PET-OMat-S (machine-learned potential) run on InCoY [C2/m, monoclinic] finished: bulk elastic modulus = 73 GPa
SevenNet-l3i5 (machine-learned potential) run on Mg₂Pb₂SSe₃ [P4mm, tetragonal] finished: atomic volume = 25 Å³/atom
r2SCAN run on Ga₂In₂PSb₃ [P3m1, trigonal] finished: c44 = 22.12 GPa, ν_VRH = 0.284, empirical-model Hv = 3.820 GPa, longitudinal wave speed c_L in a polycrystal = 3.966 km/s, transverse acoustic velocity v_T in polycrystalline form = 2.178 km/s, θ_D from the mean sound velocity = 233.2 K
r²SCAN+D4 run on Rb₃CsP₂Br₁₀ [Pmm2, orthorhombic] finished: formation energy = -1.3 eV atom⁻¹
EAM (force field) run on PbTi₃ [Pm-3m, cubic] finished: bulk elastic modulus = 107 GPa
r2SCAN run on CuGa2SbSe2 [I-4m2] finished: reflectance at 589 nm = 28.25 %, 589 nm refractive index = 3.167, extinction coefficient κ (λ = 589 nm) = 0.541, 193 nm refractive index = 1.524, extinction coefficient κ (λ = 193 nm) = 2.311
r²SCAN+SOC run on Mo₂Hf₃C₂N₃ [R3m, rhombohedral], under an applied pressure of 5 GPa finished: atomic volume = 11 Å³/atom
PET-OMat-S (machine-learned potential) run on cubic perovskite FeBaO₃, -1.2% [111] uniaxial strain finished: atomic volume = 13 Å³/atom; vs lab value: unstrained FeBaO3 (R3m): volume = 13.08 Å³/atom (293 K, diffraction)
r2SCAN run on Ru4CoNi3 [Imm2] finished: formation energy = 0.2 eV atom⁻¹
r2SCAN run on CuPTe₃ [P4₂/mnm, tetragonal], -0.75% (001) biaxial strain finished: N(E) within ~0.4 eV of E_F = 0.461 states/eV per atom, strain energy = 0.673 meV atom⁻¹, mean in-plane stress σ_∥ (positive = tensile) = -0.541 GPa
PBEsol run on ScCuBe₂Te₄ [Ama2, orthorhombic] finished: hole effective mass m_h* harmonically averaged over directions = 0.862 m_0, E − E(I-42m ordering) = 9.181 meV atom⁻¹
PBEsol run on PbRbIBr₂ [Cmc2₁, orthorhombic] finished: formation energy = -1.3 eV atom⁻¹
GW (G₀W₀@PBEsol) run on Rb₂TeBr₂Cl₂I₂ [C2/m, monoclinic], -4.5% [010] uniaxial strain finished: calculated energy band gap = 3.2 eV
LDA run on C₅H₁₂Te₄ [I-4, tetragonal] (remark: doubtful: it includes the strain energy of another functional's geometry) finished: formation energy = 0.1 eV atom⁻¹
PBEsol+DMFT run on NbZrHfSb [I4/mmm, tetragonal] finished: maximum long-time d-shell magnetic moment in the paramagnetic phase = 0.094 Bohr magnetons, highest instantaneous on-site magnetic moment of the d electrons = 1.709 Bohr magnetons, quasiparticle mass renormalization = 1.050
HSE06 run on Hg₃MgSe₂Te₂ [Cmm2, orthorhombic] finished: calculated minimum direct band gap = 0.676 eV, 50th-percentile optical transition energy = 3.764 eV